Calculated properties

Calculations on a sheet of BiSeI in P21/m (1 layer) with HSE12 yield a computed lowest direct band-gap energy E_dir of 2.897 eV. When BiSeI (Pnma) is measured, the smallest direct gap is 1.39 eV (film, room-temperature photoluminescence peak).